At the r²SCAN level, Zr6RuRh (I4/mmm) (-3.6% biaxial strain in the (001) plane) shows a density of states N(E) averaged over approximately E_F ± 0.2 eV of 0.954 states/eV per atom, a strain energy per atom of 31.66 meV per atom and an average in-plane stress (tensile positive) of -6.485 GPa.

According to optPBE-vdW, MnCo5Zn6 (Cmmm) has a theoretical bandgap energy of 0.0 eV.

At the HSE06 level, Hg4Au (I4/mmm) shows a density of states N(E) averaged over approximately E_F ± 0.2 eV of 0.349 states/eV per atom.

According to HSE06, PtRhLaSi2 (P4/nmm) has a theoretical bandgap energy of 0.0 eV.

At the LDA level, Al3B3N4As2 (P3m1) (-0.5% biaxial strain in the (0001) plane) shows a density of states N(E) averaged over approximately E_F ± 0.4 eV of 0.097 states/eV per atom.

According to HSEsol, AlAgBaF6 (P312) has a theoretical min. direct gap of 4.964 eV and a 50th-percentile optical transition energy of 16.37 eV.

At the r²SCAN level, GeP2O6F2 (P-3) shows a theoretical min. direct gap of 6.141 eV.

At the PBEsol level, Pd7Hf4Ge6 (Im-3m) (at 2.5 GPa) shows a density of states N(E) averaged over approximately E_F ± 0.4 eV of 0.642 states/eV per atom.

At the CAM-B3LYP level, C28H14Cl2N4 (P-1) (ε_biax = +2.25% in the (001) plane, all other strains zero) (remark: doubtful: the k-mesh, or the interpolation on it, may be too coarse) shows a theoretical bandgap energy of 1.7 eV.

According to r²SCAN, MgAu3 (I4/mmm) has a density of states N(E) averaged over approximately E_F ± 0.2 eV of 0.282 states/eV per atom and a ⟨v_F⟩ of 12.34 10⁵ m/s.

According to WC, Sr4CaS5 (I4/mmm) has an average volume per atom of 26 Å³ per atom.

According to r²SCAN+rVV10, C12O12Ru4S4 (I-43m) (at 3 GPa) has an a of 9.617 Å, a crystal density of 3.244 g/cc, an average nearest-neighbor distance of 1.398 Å, a smallest first-neighbour distance of carbon of 1.140 Å, a longest C bond length in the first coordination shell of 1.140 Å and a relative volume change of -10.50 %.

At the EAM (force field) level, Au9CuAg2 (Cmmm) shows an average volume per atom of 17 Å³ per atom.

According to r²SCAN+D3(BJ)-ATM, C6H4BClF3AsO2 (C2/c) has an electron band mass of 4.00 m₀.

At the r²SCAN level, ScY3O6 (R-3) shows a theoretical bandgap energy of 5.2 eV.

According to TASK, GeSeO (P31) has an electron band mass of 0.49 m₀.

According to PBEsol, TaLa3S7 (Cmcm) has an average volume per atom of 23 Å³ per atom.

At the LDA level, ThSi2-type YSi2 shows a bulk modulus K of 101 GPa.

At the PET-OMat-S (machine-learned potential) level, Ni5MoTaW (Cm) shows a Hill-averaged shear modulus G_H of 36.30 GPa, a Young's modulus (Voigt–Reuss–Hill average) of 103.3 GPa, a Poisson's ratio (Voigt–Reuss–Hill average) of 0.423, a longitudinal wave speed c_L in a polycrystal of 4.742 km s⁻¹, a polycrystalline shear wave velocity of 1.728 km s⁻¹ and a θ_D from elastic constants of 249.2 K.

According to AM05, MnPbNaH6 (F-43m) has a net spin moment of 0.2 Bohr magnetons per atom.

At the HSE06 level, FeLi4N2 (Immm) (remark: doubtful: this method may have relaxed the cell to another structure than the given one) shows an average volume per atom of 13 Å³ per atom.

As measured, Sc2Te3 (Fddd) has a = 8.222, b = 11.629, c = 24.608 Å (298 K, diffraction, on the paper's own axes). As measured, unstrained Sc2Te3 (phase not stated) has a density of 5.29 g/cm³. According to HSE06, Sc2Te3 (Fddd) (+1% (100) biaxial strain) has an a of 8.250 Å, a lattice constant b of 11.83 Å, a c-axis lattice parameter of 25.03 Å, a crystal density of 5.141 g/cc, an average nearest-neighbor distance of 2.905 Å and a smallest first-neighbour distance of tellurium of 2.901 Å.

According to PBEsol, Fe2SrBa3O9 (P-3m1) has a Hill-averaged shear modulus G_H of 57.07 GPa, a Young's modulus (Voigt–Reuss–Hill average) of 142.0 GPa, a maximum local spin moment of 2.138 μ_B, a Poisson's ratio (Voigt–Reuss–Hill average) of 0.244 and a longitudinal wave speed c_L in a polycrystal of 5.229 km s⁻¹.

According to r²SCAN, Ga7PAs4Sb2 (R3m) (using the In7PAs4Sb2 cell parameters) has a second-order elastic constant C44 of 27.25 GPa, a Poisson's ratio (Voigt–Reuss–Hill average) of 0.005, a longitudinal wave speed c_L in a polycrystal of 3.643 km s⁻¹, a polycrystalline shear wave velocity of 2.570 km s⁻¹ and a θ_D from elastic constants of 267.2 K.